[r2SCAN+rVV10] SnAs2Te4 (R-3m, No. 166): calculated band gap E_g = 0.26 eV
[DFT-HSE06] BaInBi intermetallic (P3m1, No. 156): calculated band gap E_g = 0.64 eV
[DFT-HSE06] ordered In0.75Ga0.25As (P-4m2, No. 115): calculated band gap E_g = 0.56 eV [experimental value: In0.75Ga0.25As (alloy, F-43m): band gap = 0.57 eV (12 K, band-to-band photoluminescence peak)]
[DFT-r2SCAN] magnesium cyanamide (R-3m, No. 166), at 4 GPa: calculated band gap E_g = 4.17 eV
[MGGAC] Mg2CdZnTe4 (P-42m): calculated band gap E_g = 2.90 eV
[DFT-r2SCAN] WMo2Pt intermetallic (Ama2, No. 40): calculated band gap E_g = 0.00 eV
[B3PW91] InCuSSe (I212121, No. 24), -2.25% [001] uniaxial strain, lateral dimensions fixed: calculated band gap E_g = 1.32 eV [experimental value: unstrained InCuSSe (I-42d): band gap = 1.25 eV (powder, diffuse reflectance)]
[WC] SrCd2Ge2 (strontium cadmium germanide) (I4/mmm, No. 139): calculated band gap E_g = 0.00 eV
[PBEsol0+SOC] ordered Si0.5Ge0.1Sn0.4 (I-4m2, No. 119), at 4 GPa: calculated band gap E_g = 1.22 eV
[PBEsol+DMFT] Mg3Ni5PdSb3 (magnesium nickel palladium antimonide) (Imm2, No. 44): calculated band gap E_g = 0.00 eV
[DFT-HSE06] BiLi4RbCsSb (Pmm2, No. 25): calculated band gap E_g = 0.99 eV
[DFT-HSE06] HfAg2LiNaS4 (P-42m, No. 111), (001) biaxial strain, ε_∥ = +2%, ε_⊥ = 0: calculated band gap E_g = 2.76 eV
[DFT-HSE06] MnPtNi4 intermetallic (Cmmm, No. 65), +1.5% [100] uniaxial strain, lateral dimensions fixed: calculated band gap E_g = 0.00 eV
[HSEsol] ReGa (P213): calculated band gap E_g = 0.00 eV
[DFT-PBEsol] Ca2Zn3O5 (R-3m): calculated band gap E_g = 2.11 eV
[DFT-HSE06] ordered VW0.5Mo0.5 (Fm-3m, No. 225), constrained to the Ta2WMo lattice: calculated band gap E_g = 0.00 eV
[r2SCANh] CsRbK2O4 (C2): calculated band gap E_g = 3.46 eV
[DD-r2SCANH] ordered In0.2Ga0.2Al0.6Sb (Imm2, No. 44): calculated band gap E_g = 1.34 eV
[evGW@r2SCAN] Sc2AlN3 (scandium aluminum nitride) (Immm, No. 71): calculated band gap E_g = 1.93 eV
[DFT-HSE06] InGaAlP3 (indium gallium aluminum phosphide) (Cm, No. 8), constrained to the InGaAlAs3 lattice: calculated band gap E_g = 1.72 eV
[revTPSS] Al3BP4 (P-4m2), on the lattice of Ga3BP4: calculated band gap E_g = 0.90 eV
[DFT (LDA)] NaAlO2 (P63/mmc): calculated band gap E_g = 1.71 eV
[HSE06@PBE] zinc silicon nitride (R-3m, No. 166), uniaxially strained by +1.6% along [0001]: calculated band gap E_g = 3.61 eV
[HISS] CuAgAl2O4 (copper silver aluminum oxide) (I-4, No. 82): calculated band gap E_g = 2.58 eV
[DFT-HSE06] ordered Na0.8K0.2I (Immm, No. 71): calculated band gap E_g = 4.58 eV
[MN12-SX] ZnLiSBr (P3m1, No. 156), constrained to the LiCdSBr lattice: calculated band gap E_g = 2.75 eV
[SCAN] La3FeSb (lanthanum iron antimonide) (P4mm, No. 99): calculated band gap E_g = 0.00 eV
[DFT-HSE06] BeHg4STe4 (Imm2): calculated band gap E_g = 0.24 eV
[HISS] ordered CdSe0.2Te0.8 (R3m, No. 160): calculated band gap E_g = 1.56 eV [experimental value: CdSe0.2Te0.8 (alloy, F-43m): band gap = 1.43 eV (photoluminescence)]
[DFT-HSE06] NaZn2GaO4 (sodium zinc gallium oxide) (I-42m, No. 121), (110) biaxial strain, ε_∥ = +2%, ε_⊥ = 0: calculated band gap E_g = 3.23 eV
[HSE06+D3(BJ)] NS2O (P-1, No. 2), at 6 GPa: calculated band gap E_g = 2.34 eV
[DFT-PBEsol] Ca3Sr3SiS8 (R-3m, No. 166): calculated band gap E_g = 1.16 eV